Compound, Space group, Functional, Atomic volume [A^3/atom], measured
NbNi3, P6_3/mmc, r2SCAN, 12.0, NbNi3 (Pmmn): volume = 12.44 Å³/atom (diffraction)